Simulation summary

Ba2TiSnO6 in Fm-3m, -1.2% biaxial strain in the (001) plane by PBEsol (remark: without LO-TO splitting) => highest phonon wavenumber at q = 0 (without LO–TO splitting) 775 cm-1
MnP-type PtGe by PBEsol => E_f -0.51 eV/atom [expt.: formation enthalpy = -90.79 kJ/mol (direct synthesis calorimetry)]
SnRu2PbO6 in #123 by MACE-MPA-0 (machine-learned potential) => bulk modulus K 173 GPa
SbB2N3 in #12 by PBEsol (remark: doubtful) => harmonic average of the effective mass of holes over crystal directions 0.815 m₀
AlScO3 in #8, -2% biaxial strain in the (100) plane by rigid-ion Morse (force field) => volume per atom 11.1 Å3/atom [expt.: unstrained AlScO3 (Pnma): volume = 9.30 Å³/atom (283 K, diffraction)]
B2 PdCu in Pm-3m, at 6 GPa by MACE-MPA-0 (machine-learned potential) => volume per atom 13.3 Å3/atom [expt.: PdCu (Pm-3m) at ambient pressure: volume = 13.34 Å³/atom (diffraction)]
orthorhombic ZnGeN2 by PBE => volume per atom 11.7 Å3/atom [expt.: volume = 11.40 Å³/atom (diffraction)]
Zr4GeAlC2 in #187 by PBE => volume per atom 17.0 Å3/atom